Compound, Space group, System, experiment, Functional, Remark, Compression modulus [GPa]
Ta2WMo2C5, "P3m1, #156", -, -, PET-OMAD-S (machine-learned potential), -, 310
CoRhPt2Cu2, "Pmm2, #25", -, -, PET-OMat-S (machine-learned potential), -, 191
HfZr, R-3m, -, -, r2SCAN, -, 97
In4PAs2Sb, Cm, -, -, PET-MAD-S 1.6+D3(BJ) (machine-learned potential), -, 56
hexagonal cadmium telluride, -, -, "CdTe (zincblende, F-43m): bulk modulus 42 GPa (powder, high-pressure XRD)", LDA, -, 45
Ti4CN3, C2/m, -, -, PET-MAD-S 1.6 (machine-learned potential), -, 255
TaWNbP3, "Cm, #8", -, -, PET-OMAD-S (machine-learned potential), -, 204
LiAg2, "Fd-3m, #227", -, -, MACE-MPA-0 (machine-learned potential), -, 46
GeSn4C, "P3m1, #156", -, -, PET-OMAD-S (machine-learned potential), -, 54
HfNbTi2O8, "Pmmm, #47", -, -, MACE-MPA-0 (machine-learned potential), -, 204
wurtzite AlAs, P63mc, on the lattice of GaAs, "unstrained AlAs (zincblende, F-43m): bulk modulus 74.4 GPa", GFN1-xTB (tight binding), -, 33
ScCu4Al8, I4/mmm, -, -, PET-MAD-S 1.6 (machine-learned potential), -, 103
Fe2CoPt, Pmm2, -, -, EAM (force field), doubtful: it relaxed to a cell whose proportions differ from the given one's by over 8%, 229
MgZnTe2, "R3m, #160", -, -, PET-MAD-S 1.6 (machine-learned potential), -, 40
B2 TiCu, "Pm-3m, #221", -, -, PBEsol, -, 157
germanium, "Pm-3m, #221", under 10 GPa pressure, "Ge (phase not stated) at ambient pressure: bulk modulus 75.4 GPa (273 K, cubic, from single-crystal elastic constants)", PBE, -, 116